Simulation summary

[RPBE] GaBP2 in P3m1, (11-20) surface, 7.0 Å film: conduction band minimum below the vacuum level = 4.1 eV
[HSE06@PBE] SnS2 in Fd-3m, cubic, (001) surface plane, 5.3 Å thick: conduction band minimum below the vacuum level = 4.4 eV [observed: SnS2 (2H polytype, hexagonal layered, P-3m1): electron affinity = 4.16 eV (single crystal, (001) face, 300 K, IPES and XPS secondary electron cut-off)]
[HSE06@PBE] Al3P2As in P3m1, trigonal, (11-20) surface plane, 3.9 Å thick: conduction band minimum below the vacuum level = 3.5 eV
[revPBE] monoclinic ZrO2, (010) surface plane, 5.2 Å thick: conduction band minimum below the vacuum level = 1.6 eV [observed: ZrO2 (phase not stated): electron affinity = 2.07 eV]